Simulation summary

Q: What does WC give for MgCd3Se4 (C2/m)?
A: The electronic density of states near the Fermi level (within about 0.2 eV) is 0.119 states/eV per atom.

Q: What does DFT (LDA) give for La3Tl (Pm-3m)?
A: The electronic density of states near the Fermi level (within about 0.2 eV) is 1.353 states/eV per atom and the average Fermi velocity is 3.085 10⁵ m/s.

Q: What does DFT (LDA) give for MnPd8 (I4/mmm) (-1.5% (110) biaxial strain)?
A: The electronic density of states near the Fermi level (within about 0.2 eV) is 1.487 states/eV per atom, the spin polarization P close to the Fermi level is 16.28 % and the largest local spin magnetic moment μ_spin is 3.697 μB.

Q: What does vdW-DF-cx give for WRe4Al (F-43m)?
A: The electronic density of states near the Fermi level (within about 0.2 eV) is 0.880 states/eV per atom.

Q: What does HSEsol give for La2InO2 (I4/mmm) (-1.6% (001) biaxial strain)?
A: The electronic density of states near the Fermi level (within about 0.2 eV) is 0.511 states/eV per atom, the strain energy per atom is 4.211 meV per atom and the mean in-plane stress σ_∥ (positive = tensile) is -1.943 GPa.

Task: estimate the DFT (LDA) result for IrSnTe4 (P2/m).
Answer: electronic density of states near the Fermi level (within about 0.2 eV) 0.396 states/eV per atom, G_Hill 32.40 GPa, isotropic Young's modulus in the Voigt–Reuss–Hill (VRH) scheme 83.65 GPa, Poisson's ratio (Hill) 0.291, longitudinal sound speed in the polycrystalline material 3.574 km/s and polycrystalline shear wave velocity 1.940 km/s

Task: estimate the DFT-r2SCAN result for Ir3Al3Si (R-3m).
Answer: electronic density of states near the Fermi level (within about 0.2 eV) 0.419 states/eV per atom, G_Hill 86.93 GPa, isotropic Young's modulus in the Voigt–Reuss–Hill (VRH) scheme 229.7 GPa, single-crystal elastic constant C11 355.1 GPa, single-crystal elastic constant C12 169.3 GPa and single-crystal elastic constant C13 130.3 GPa

Task: estimate the rSCAN result for PbSi3 (Pmmn).
Answer: electronic density of states near the Fermi level (within about 0.2 eV) 0.022 states/eV per atom

Task: estimate the DFT-PBEsol result for Nb2Co3 (I4/mmm).
Answer: electronic density of states near the Fermi level (within about 0.2 eV) 0.891 states/eV per atom

Task: estimate the DFT-HSE06 result for Rh5Al3 (Cmmm) (+2% (010) biaxial strain).
Answer: electronic density of states near the Fermi level (within about 0.2 eV) 0.339 states/eV per atom, strain energy per atom 12.54 meV per atom and mean in-plane stress σ_∥ (positive = tensile) 7.072 GPa

Task: estimate the DFT-r2SCAN result for CrPb (P21).
Answer: electronic density of states near the Fermi level (within about 0.2 eV) 0.417 states/eV per atom and largest local spin magnetic moment μ_spin 4.001 μB

Task: estimate the DFT-r2SCAN result for MnFe5Pd2 (Pmmm).
Answer: electronic density of states near the Fermi level (within about 0.2 eV) 0.615 states/eV per atom, spin polarization P close to the Fermi level -55.48 % and largest local spin magnetic moment μ_spin 3.849 μB

Q: What does DFT-PBEsol give for Ti3Ni2Zn (P4/mmm)?
A: The electronic density of states near the Fermi level (within about 0.2 eV) is 1.305 states/eV per atom.

Q: What does DFT-PBEsol give for MoNi3Cu4 (P-4m2) (keeping the CoNi3Cu4 lattice)?
A: The electronic density of states near the Fermi level (within about 0.2 eV) is 1.119 states/eV per atom.

Q: What does MS-PBEl give for Co4N (Pm-3m) (uniaxial ε_[001] = +2%, ε_⊥ = 0)?
A: The electronic density of states near the Fermi level (within about 0.2 eV) is 0.934 states/eV per atom, the spin polarization P close to the Fermi level is -75.75 % and the largest local spin magnetic moment μ_spin is 2.045 μB.
As measured, Co4N (Pm-3m) has an ordered moment of 1.75 μB (film, for Co, 17 K, polarised neutron reflectivity at 0.5 T).

Q: What does WC give for HfGe2 (Cmcm)?
A: The electronic density of states near the Fermi level (within about 0.2 eV) is 0.291 states/eV per atom.

Task: estimate the DFT-r2SCAN result for Hf3Pd2Al3 (P-62m) (ε_[1-100] = -3%, uniaxial).
Answer: electronic density of states near the Fermi level (within about 0.2 eV) 0.509 states/eV per atom

Q: What does DFT-r2SCAN give for W3N (P6322) (at p = 12 GPa)?
A: The electronic density of states near the Fermi level (within about 0.2 eV) is 0.472 states/eV per atom.

Task: estimate the DFT-r2SCAN result for NbCuAl (Imma) (keeping the ZrCuAl lattice) (remark: doubtful: two programs disagree under PBEsol).
Answer: electronic density of states near the Fermi level (within about 0.2 eV) 0.557 states/eV per atom

Q: What does DFT-PBEsol give for Hf2ZnAl (P4/mmm)?
A: The electronic density of states near the Fermi level (within about 0.2 eV) is 0.779 states/eV per atom, the average Fermi velocity is 3.718 10⁵ m/s, the G_Hill is 53.55 GPa, the isotropic Young's modulus in the Voigt–Reuss–Hill (VRH) scheme is 139.6 GPa, the energy relative to the Pmmm phase is -6.73 meV per atom and the Poisson's ratio (Hill) is 0.303.

Task: estimate the DFT-PBEsol result for WRuCu (I4mm) (+1% (110) biaxial strain).
Answer: electronic density of states near the Fermi level (within about 0.2 eV) 0.922 states/eV per atom, average Fermi velocity 2.163 10⁵ m/s, strain energy per atom 4.362 meV per atom and mean in-plane stress σ_∥ (positive = tensile) 5.262 GPa

Q: What does DFT (LDA) give for PtNi (Pmmn)?
A: The electronic density of states near the Fermi level (within about 0.2 eV) is 1.692 states/eV per atom, the spin polarization P close to the Fermi level is -40.12 % and the largest local spin magnetic moment μ_spin is 0.634 μB.
When Ni0.5Pt0.5 (alloy, Fm-3m) is measured, the ordered moment is 0.28 μB (for Ni, magnetic diffuse neutron scattering).

Task: estimate the BEEF-vdW result for Fe4CoPt3 (P4/mmm) (on the lattice of Fe4CoNi3).
Answer: electronic density of states near the Fermi level (within about 0.2 eV) 1.006 states/eV per atom, spin polarization P close to the Fermi level 21.52 % and largest local spin magnetic moment μ_spin 2.462 μB

Task: estimate the DFT-PBEsol result for RuPt3 (P4/nmm).
Answer: electronic density of states near the Fermi level (within about 0.2 eV) 1.285 states/eV per atom

Task: estimate the rVV10 result for BaVMnP2 (I-4m2) (remark: doubtful).
Answer: electronic density of states near the Fermi level (within about 0.2 eV) 0.582 states/eV per atom, spin polarization P close to the Fermi level -38.51 %, G_Hill 35.87 GPa, isotropic Young's modulus in the Voigt–Reuss–Hill (VRH) scheme 89.82 GPa, single-crystal elastic constant C11 89.05 GPa and single-crystal elastic constant C12 36.52 GPa

Q: What does LAK give for La2Ir4GeSi3 (P-4m2) (-1.2% (001) biaxial strain) (remark: doubtful)?
A: The electronic density of states near the Fermi level (within about 0.2 eV) is 0.523 states/eV per atom.

Task: estimate the PBEsol+SOC result for Co5Ir (P4/mmm) (-0.5% biaxial strain in the (001) plane).
Answer: electronic density of states near the Fermi level (within about 0.2 eV) 1.303 states/eV per atom, largest local spin magnetic moment μ_spin 1.653 μB and magnitude of the largest atomic orbital magnetic moment 0.066 μB

Task: estimate the vdW-DF-cx result for W3Pt (Pm-3n) (+2% biaxial strain in the (001) plane, other dimensions held).
Answer: electronic density of states near the Fermi level (within about 0.2 eV) 0.962 states/eV per atom

Q: What does WC give for Mg4PtRh (Cmmm)?
A: The electronic density of states near the Fermi level (within about 0.2 eV) is 0.334 states/eV per atom.

Q: What does r2SCAN+rVV10 give for Pd4AuNiSn4 (Pm) (remark: doubtful)?
A: The electronic density of states near the Fermi level (within about 0.2 eV) is 0.411 states/eV per atom.

Task: estimate the DFT-HSE06 result for Hg2Cd2S3Se (P4/mmm) (keeping the Pb2Cd2S3Se lattice).
Answer: electronic density of states near the Fermi level (within about 0.2 eV) 0.153 states/eV per atom

Task: estimate the DFT-r2SCAN result for hexagonal NbSi2 (+1.5% (10-10) biaxial strain).
Answer: electronic density of states near the Fermi level (within about 0.2 eV) 0.370 states/eV per atom, strain energy per atom 9.175 meV per atom and mean in-plane stress σ_∥ (positive = tensile) 6.678 GPa